Calculated properties

rev-vdW-DF2 gives rhombohedral VHf₂S₆ (R3̄) ((0001)-plane biaxial strain: -3%) a cell length a of 5.881 Å, a cell length c of 17.44 Å, a crystal density of 5.723 g/cc, an avg. NN distance rNN of 2.417 Å, a shortest V–X distance (X in the first shell) of 2.393 Å and a longest V bond length in the first coordination shell of 2.393 Å.
DFT (r2SCAN) predicts that rhombohedral Zr₇C₃N₄ (R3̄m) (uniaxial strain ε = -1.5% along [112̄0]) has a cell length a of 3.282 Å, a cell length c of 56.43 Å, a crystal density of 6.977 g/cc, an avg. NN distance rNN of 2.287 Å, a shortest C–X distance (X in the first shell) of 2.278 Å and a longest C bond length in the first coordination shell of 2.360 Å.
DFT (r2SCAN) predicts that tetragonal AgSe (I4/m) (uniaxial strain ε = +2.4% along [001]) has a cell length a of 8.651 Å, a cell length c of 5.355 Å, a crystal density of 6.194 g/cc, an avg. NN distance rNN of 2.543 Å, a shortest Ag–X distance (X in the first shell) of 2.543 Å and a longest Ag bond length in the first coordination shell of 2.719 Å.
DFT (r2SCAN) gives monoclinic Al₃InN₂As₂ (Cm) (P = 1.5 GPa) a cell length a of 12.69 Å, a unit-cell edge length b of 3.721 Å, a cell length c of 6.251 Å, a crystal density of 4.633 g/cc, an avg. NN distance rNN of 2.059 Å and a shortest In–X distance (X in the first shell) of 2.201 Å.
DFT (PBEsol) gives cubic CrPbCs₂Cl₆ (Fm3̄m) (ferromagnetic (001) planes stacked antiferromagnetically) a cell length a of 10.52 Å, a crystal density of 4.205 g/cc and an avg. NN distance rNN of 2.731 Å.
DFT (PBEsol) gives orthorhombic CeSi (Pnma) a cell length a of 8.108 Å, a unit-cell edge length b of 3.835 Å, a cell length c of 5.728 Å, a crystal density of 6.273 g/cc, an avg. NN distance rNN of 2.721 Å and a shortest Ce–X distance (X in the first shell) of 2.990 Å. Experimentally, it has a = 8.3, b = 3.955, c = 5.952 Å (diffraction, on the paper's own axes) and a density of 5.67 g/cm³ (X-ray density).
DFT (PBEsol) gives triclinic KPH (P1) (uniaxial strain ε = -1.5% along [100]) a cell length a of 4.812 Å, a unit-cell edge length b of 5.641 Å, a cell length c of 6.006 Å, a crystal density of 1.662 g/cc, an avg. NN distance rNN of 1.856 Å and a shortest K–X distance (X in the first shell) of 2.631 Å.
DFT (r2SCAN) predicts that tetragonal Ga₄Cu₂VZr (P4mm) has a cell length a of 3.798 Å, a cell length c of 8.410 Å, a crystal density of 7.503 g/cc, an avg. NN distance rNN of 2.596 Å, a shortest V–X distance (X in the first shell) of 2.643 Å and a longest V bond length in the first coordination shell of 2.800 Å.
rev-vdW-DF2 gives MnRuSe2 (P-4m2) a cell length a of 3.763 Å, a cell length c of 5.627 Å, a crystal density of 6.542 g/cc and an avg. NN distance rNN of 2.436 Å.
DFT (r2SCAN) gives orthorhombic FeS₂ (uniaxial strain ε = +2.4% along [010]) a cell length a of 4.421 Å, a unit-cell edge length b of 5.531 Å, a cell length c of 3.373 Å, a crystal density of 4.831 g/cc, an avg. NN distance rNN of 2.226 Å and a shortest Fe–X distance (X in the first shell) of 2.251 Å. In experiments on FeS2 (Pnnm), a = 4.445, b = 5.425, c = 3.386 Å (diffraction, on the paper's own axes). In experiments on unstrained FeS2 (marcasite, Pnnm), the density is 4.89 g/cm³ (specific gravity).
DFT (r2SCAN) predicts that monoclinic Sn₂ZnNa₆ (C2/m) has a cell length a of 9.988 Å, a unit-cell edge length b of 5.442 Å, a cell length c of 9.306 Å, a crystal density of 2.923 g/cc, an avg. NN distance rNN of 2.959 Å and a lattice angle β of the conventional cell of 98.08 degrees. Measurements on it find a = 10.077, b = 5.473, c = 9.316 Å (single crystal, 293 K, single-crystal X-ray diffraction, on the paper's own axes).
rVV10 gives AsSI (P-1) a cell length a of 4.009 Å, a unit-cell edge length b of 6.737 Å, a cell length c of 7.125 Å, a crystal density of 4.364 g/cc and an avg. NN distance rNN of 2.529 Å.
DFT (r2SCAN) gives orthorhombic PtLa₂ (Pnma) a cell length a of 7.394 Å, a unit-cell edge length b of 5.098 Å, a cell length c of 9.201 Å, a crystal density of 9.056 g/cc and an avg. NN distance rNN of 2.904 Å.
HSE06+D3 predicts that rhombohedral Sc₄Se₃Te₃ (R3̄m) ((0001)-plane biaxial strain: +0.75%) has a cell length a of 4.014 Å, a cell length c of 59.28 Å, a crystal density of 4.815 g/cc, an avg. NN distance rNN of 2.765 Å, a shortest Sc–X distance (X in the first shell) of 2.620 Å and a longest Sc bond length in the first coordination shell of 2.878 Å.
DFT (r2SCAN) predicts that tetragonal Sn₂CsBr₅ (I4/mcm) (uniaxial strain ε = -3% along [110]) has a cell length a of 8.444 Å, a cell length c of 15.85 Å, a crystal density of 4.526 g/cc, an avg. NN distance rNN of 2.900 Å, a shortest Br–X distance (X in the first shell) of 2.733 Å and a longest Br bond length in the first coordination shell of 3.142 Å. Experiment gives unstrained Sn2CsBr5 (I4/mcm) a = 8.483, c = 15.28 Å (diffraction).
DFT (r2SCAN) predicts that triclinic AuRb₄I₂Cl (P1̄) has a cell length a of 10.05 Å, a unit-cell edge length b of 10.07 Å, a cell length c of 10.08 Å, a crystal density of 3.806 g/cc and an avg. NN distance rNN of 3.495 Å.
DFT (PBEsol) predicts that Fe2PtNi9 (Cmmm) (-1.5% uniaxial strain along [001]) has a cell length a of 5.031 Å, a unit-cell edge length b of 15.09 Å, a cell length c of 3.455 Å, a crystal density of 10.57 g/cc, an avg. NN distance rNN of 2.451 Å and a shortest Pt–X distance (X in the first shell) of 2.515 Å.
DFT (r2SCAN) predicts that monoclinic SnSi₃O₈ (P2/m) has a cell length a of 4.302 Å, a unit-cell edge length b of 2.809 Å, a cell length c of 8.747 Å, a crystal density of 5.200 g/cc, an avg. NN distance rNN of 1.806 Å and a lattice angle β of the conventional cell of 90.32 degrees.
r2SCAN+D3(BJ) gives rhombohedral Ga₂S₂Te (R3̄m) ((0001)-plane biaxial strain: -1%) a cell length a of 3.607 Å, a cell length c of 28.15 Å, a crystal density of 5.202 g/cc, an avg. NN distance rNN of 2.472 Å, a shortest Ga–X distance (X in the first shell) of 2.354 Å and a longest Ga bond length in the first coordination shell of 2.354 Å.
DFT (r2SCAN) gives rhombohedral RhSrBaGe (R3m) ((0001)-plane biaxial strain: -3%) a cell length a of 4.214 Å, a cell length c of 26.11 Å, a crystal density of 4.969 g/cc, an avg. NN distance rNN of 2.847 Å, a shortest Ge–X distance (X in the first shell) of 2.434 Å and a longest Ge bond length in the first coordination shell of 2.434 Å.
DFT (r2SCAN) gives tetragonal WUN₄ (P4/mmm) ((001)-plane biaxial strain: +1.5%) a cell length a of 3.650 Å, a cell length c of 5.029 Å, a crystal density of 11.85 g/cc, an avg. NN distance rNN of 2.193 Å, a shortest N–X distance (X in the first shell) of 2.181 Å and a longest N bond length in the first coordination shell of 2.640 Å.
DFT (PBEsol) predicts that monoclinic Co₃Pt₂Mn (C2/m) has a cell length a of 8.233 Å, a unit-cell edge length b of 3.665 Å, a cell length c of 5.194 Å, a crystal density of 13.90 g/cc, an avg. NN distance rNN of 2.564 Å and a lattice angle β of the conventional cell of 108.6 degrees.
hybrid DFT (HSE06) predicts that MgCd3Te4 (I-42m) has a cell length a of 6.534 Å, a cell length c of 13.08 Å, a crystal density of 5.186 g/cc, an avg. NN distance rNN of 2.813 Å, a shortest Cd–X distance (X in the first shell) of 2.841 Å and a longest Cd bond length in the first coordination shell of 2.843 Å.
DFT (r2SCAN) gives monoclinic SnZnCdO₄ (P2/m) a cell length a of 5.342 Å, a unit-cell edge length b of 3.130 Å, a cell length c of 10.08 Å, a crystal density of 7.109 g/cc, an avg. NN distance rNN of 2.070 Å and a lattice angle β of the conventional cell of 91.36 degrees.
DFT (r2SCAN) predicts that LiGaMn2O6 (R3) (spins ferromagnetic) has a cell length a of 4.899 Å, a cell length c of 13.16 Å, a crystal density of 5.143 g/cc and an avg. NN distance rNN of 1.878 Å.
hybrid DFT (HSE06) gives Ga4Al2AsSb5 (C2) (-0.5% biaxial strain in the (001) plane) a cell length a of 13.50 Å, a unit-cell edge length b of 6.036 Å, a cell length c of 8.602 Å, a crystal density of 5.071 g/cc, an avg. NN distance rNN of 2.573 Å and a shortest Sb–X distance (X in the first shell) of 2.623 Å.
DFT (r2SCAN) predicts that Ta5Nb3 (P4/mmm) has a cell length a of 3.305 Å, a cell length c of 13.23 Å, a crystal density of 13.60 g/cc and an avg. NN distance rNN of 2.858 Å.
DFT (r2SCAN) gives orthorhombic Al₂CuIr₂MnZr₂ (Fmm2) ((100)-plane biaxial strain: +2.25%) a cell length a of 8.554 Å, a unit-cell edge length b of 8.993 Å, a cell length c of 12.95 Å, a crystal density of 9.862 g/cc, an avg. NN distance rNN of 2.647 Å and a shortest Ir–X distance (X in the first shell) of 2.660 Å.
DFT (r2SCAN) predicts that ScAl6GaN8 (P3m1) has a cell length a of 3.157 Å, a cell length c of 20.39 Å, a crystal density of 3.666 g/cc and an avg. NN distance rNN of 1.906 Å.
DFT (PBEsol) gives hexagonal Ga₂Gd (P6/mmm) (uniaxial strain ε = +1% along [11̄00]) a cell length a of 4.217 Å, a cell length c of 4.056 Å, a crystal density of 7.933 g/cc, an avg. NN distance rNN of 2.668 Å, a shortest Ga–X distance (X in the first shell) of 2.425 Å and a longest Ga bond length in the first coordination shell of 2.434 Å. Experiment gives unstrained Ga2Gd (AlB2 type, P6/mmm) a = 4.223, c = 4.137 Å.
DFT (PBEsol) gives orthorhombic VTaO₅ (Pmc2₁) ((001)-plane biaxial strain: +1.5%) a cell length a of 3.446 Å, a unit-cell edge length b of 11.84 Å, a cell length c of 5.428 Å, a crystal density of 4.677 g/cc, an avg. NN distance rNN of 1.773 Å and a shortest Ta–X distance (X in the first shell) of 1.828 Å.
DFT (r2SCAN) predicts that rhombohedral CrLa₂MgO₆ (R3̄) has a cell length a of 5.529 Å, a cell length c of 13.29 Å, a crystal density of 6.371 g/cc, an avg. NN distance rNN of 2.028 Å, a shortest O–X distance (X in the first shell) of 1.915 Å and a longest O bond length in the first coordination shell of 2.031 Å.